Task: estimate the PBE+D3(BJ) result for a sheet of NbWS4 (Cm) (2 layers).
Answer: electron work function 5.95 eV

Task: estimate the AM05 result for the (110) surface plane of CrMgO4 (I4_1/amd) (9.4 Å film) (remark: doubtful).
Answer: conduction band minimum below the vacuum level 5.46 eV

Q: What does PBE give for a neutral Mg-on-Ga antisite defect (Mg_Ga) in GaMgO4Sc (R3m) (28-atom cell)?
A: The computed widest gap in the density of states around E_F is 3.230 eV and the computed gap between the highest occupied and lowest unoccupied levels is 0.000 eV.

Q: What does HSE06@PBE give for the (010) surface of GaNbO4 (Cmmm) (10.0 Å film)?
A: The conduction band minimum below the vacuum level is 4.78 eV.

Q: What does PBE give for the (11-20) surface plane of ordered Sc0.5In0.5N (R-3m) (6.5 Å film)?
A: The average nearest-neighbor distance is 2.132 Å, the slab thickness between the outermost nuclei is 4.852 Å and the minimum nearest-neighbour distance is 2.065 Å.

Q: What does PBEsol give for neutral H in an interstitial position (H_i) in alpha-Hf (36-atom cell)?
A: The density of states within about 0.4 eV of the Fermi energy is 0.884 states/eV per atom.

Q: What does HSE06@PBE give for the (0001) surface plane of beta-N4Si3 (P6_3/m) (7.3 Å film)?
A: The conduction band minimum below the vacuum level is 3.32 eV.
Measurements on N4Si3 (amorphous) find an electron affinity of 2.1 eV.

Task: estimate the LDA result for L10-ordered GaMn.
Answer: total magnetic moment per atom 1.14 μB/atom

Task: estimate the PBE0@PBE result for a freestanding sheet of InTe (R3m) (1 layer).
Answer: VBM depth below vacuum 6.16 eV

Task: estimate the SevenNet-l3i5 (machine-learned potential) result for the (100) surface plane of rutile (O2Ti) (9.2 Å film).
Answer: surface energy σ 0.62 J m⁻²
When O2Ti (rutile, P42/mnm) is measured, the mean surface energy is 2.2 J/m² (calorimetry).

Q: What does PBE give for the (0001) surface plane of hcp Sc (P6_3/mmc) (5.1 Å film) (remark: doubtful: it includes the strain energy of another functional's geometry)?
A: The surface energy σ is 1.20 J m⁻².

Q: What does PBE give for a neutral vacancy on the P sublattice (V_P) (site 1 of 4) in Nb6P7Ta (P-6m2) (42-atom cell) (remark: doubtful)?
A: The net spin magnetic moment per cell is 0.348 μ_B and the largest local spin magnetic moment μ_spin is 0.022 μ_B.

Task: estimate the PW91 result for the (11-20) surface plane of Pb2S2SeSn (P3m1) (8.5 Å film).
Answer: VBM depth below vacuum 4.47 eV

Task: estimate the LDA (VWN) result for FeGa2Ge2Mo (P-4m2).
Answer: total magnetic moment per atom 0.36 μB/atom

Q: What does LDA give for the (001) surface of MgC2 (I4/mmm) (11.2 Å film)?
A: The conduction band minimum below the vacuum level is 4.84 eV.

Q: What does LDA give for a freestanding sheet of Bi3GeSbSe8Sn (remark: doubtful)?
A: The conduction band minimum below the vacuum level is 5.62 eV.

Task: estimate the PBE result for CoFe3Ni4 (Pm) (remark: doubtful: it includes the strain energy of another functional's geometry).
Answer: formation energy referenced to the Amm2 phases of Fe3Co5 and Fe3Ni5 -6.957 meV atom⁻¹

Task: estimate the optB86b-vdW result for Td-Se2W (remark: doubtful: it includes the strain energy of another functional's geometry).
Answer: enthalpy of formation -0.45 eV atom⁻¹
Experimentally, Se2W (P63/mmc) has a formation enthalpy of -185.3 kJ/mol (298 K).

Q: What does WC give for the (110) surface of zinc-blende SnC (F-43m) (7.1 Å film, hydrogen-capped)?
A: The conduction band minimum below the vacuum level is 2.37 eV.

Task: estimate the PBEsol result for a neutral F self-interstitial (F_i) in rutile F2Zn (P4_2/mnm) (24-atom cell).
Answer: net spin magnetic moment per cell 1 μ_B and largest local spin magnetic moment μ_spin 0.432 μ_B

Q: What does PBEsol give for a thin film exposing the (110) face of AlCo (about 10 Å thick, with Pt for the outermost Al)?
A: The total magnetic moment per atom is 0.49 μB/atom.

Q: What does SevenNet-l3i5 (machine-learned potential) give for FeNi4Pt2 (R-3m) (remark: without LO-TO splitting)?
A: The top zone-centre optical mode is 279 1/cm.

Task: estimate the PBE result for the (001) surface plane of Co (Fm-3m) (14.1 Å film).
Answer: electron work function 4.60 eV
Experiment gives Co (fcc, Fm-3m) a work function of 5 eV.

Q: What does r²SCAN give for the (11-20) surface plane of C2HfNb (P-6m2) (8.0 Å film)?
A: The density of states within about 0.2 eV of the Fermi energy is 0.459 states/eV per atom.

Task: estimate the SevenNet-0 (machine-learned potential) result for a neutral vacancy on the Hf sublattice (V_Hf) (4-fold site) in ordered Hf0.75Ti0.25O2 (I-42m) (24-atom cell, from the pure elements).
Answer: E_form 15.75 eV

Q: What does PET-OMAD-S (machine-learned potential) give for N2NaYZn (I4mm)?
A: The C44 is 22.14 GPa.

Q: What does PBE give for the (10-10) surface plane of AlN (5.4 Å film)?
A: The surface energy σ is 1.96 J m⁻².

Task: estimate the r²SCAN result for a neutral Ta-on-Hf antisite (next to 4 Hf and 10 Si) in Hf3TaSi8 (C222) (24-atom cell).
Answer: density of states within about 0.4 eV of the Fermi energy 0.232 states/eV per atom

Q: What does AM05 give for MnRbTe2 (I-4m2)?
A: The density of states within about 0.2 eV of the Fermi energy is 0.399 states/eV per atom, the mean carrier speed at the Fermi energy is 3.892 10⁵ m/s, the degree of spin polarisation around E_F is 100 % and the largest local spin magnetic moment μ_spin is 4.080 μ_B.

Q: What does PBEsol give for In5GaAl2P6Sb2 (Pm)?
A: The theoretical density is 4.598 g/cm³, the average nearest-neighbor distance is 2.495 Å, the cell parameter a is 7.176 Å, the length of lattice vector b is 4.143 Å, the c-axis length is 13.90 Å and the β (conventional cell) is 99.94 degrees.

Task: estimate the HSE06@PBE result for Na2BiSbO4 (C2).
Answer: computed smallest direct gap 2.034 eV

Task: estimate the PBEsol result for the (11-20) surface plane of CuNiSb2 (P-3m1) (4.0 Å film).
Answer: electron work function 4.33 eV